Computed values

DFT (PBEsol) gives orthorhombic Si₂Ta (Pnma) an average volume per atom of 15.1 Å³/atom. When Si2Ta (P6422) is measured, the volume is 14.47 Å³/atom (diffraction).
DFT (PBEsol) predicts that cubic ordered Sr₀.₇₅Ca₀.₂₅O (Pm-3m) has an average volume per atom of 16.2 Å³/atom.
MACE-MPA-0 (machine-learned potential) predicts that tetragonal AgSc₄Zr (P4/mmm) has an average volume per atom of 23.2 Å³/atom.
HISS predicts that Ti3Mo2Cu (P4/mmm) has an average volume per atom of 15.3 Å³/atom.